Simulation summary

Task: estimate the DFT (PBEsol) result for TiIr2B4 [Immm].
Answer: average DOS within approximately ±0.2 eV of the Fermi level 0.328 states/eV per atom

Task: estimate the r2SCAN-L result for Sc2Hf2Pd9Pt3 [I4/mmm] (remark: doubtful: it includes the strain energy of another functional's geometry).
Answer: E_f -0.91 eV per atom

Task: estimate the r2SCAN+D3(BJ) result for C30H10F6N2O4S2 [P21/c].
Answer: atomic volume 10.9 A^3/atom
When C30H10F6N2O4S2 (P21/c) is measured, the volume is 11.15 Å³/atom (296 K, diffraction).

Q: What does vdW-DF-C09 give for YHf2Al4 [I4/mmm] (+0.8% biaxial strain in the (001) plane)?
A: The average DOS within approximately ±0.2 eV of the Fermi level is 0.818 states/eV per atom.

Task: estimate the HSE06+D3 result for C13H6Cl2N3O2 [P21/c] (-4.5% biaxial strain in the (001) plane).
Answer: calculated band gap Eg 1.26 eV

Q: What does HSE06 hybrid DFT give for Cs2NiH5 [P4/mmm]?
A: The C44 is 16.39 GPa, the frequency of the highest optical mode at Γ in the computed cell is 1802 cm⁻¹, the Poisson's ratio (Hill) is 0.220, the polycrystalline longitudinal sound velocity is 3.258 km s⁻¹, the transverse acoustic velocity vT in polycrystalline form is 1.952 km s⁻¹ and the elastic-constant Debye temperature TD is 240.1 K.

Q: What does r2SCAN meta-GGA give for Ir2CoPt [P4mm] (collinear uudd ordering)?
A: The average DOS within approximately ±0.4 eV of the Fermi level is 1.021 states/eV per atom and the largest single-site spin moment (m_max) is 1.969 μ_B.

Q: What does rSCAN give for ZrTa2Al4 [I4/mmm]?
A: The E_f is -0.43 eV per atom.